DFT results

At the PET-OMAD-S (machine-learned potential) level, bcc Ba shows an atomic volume of 58 Å3/atom. Measurements on it find a volume of 62.50 Å³/atom (5 K, diffraction).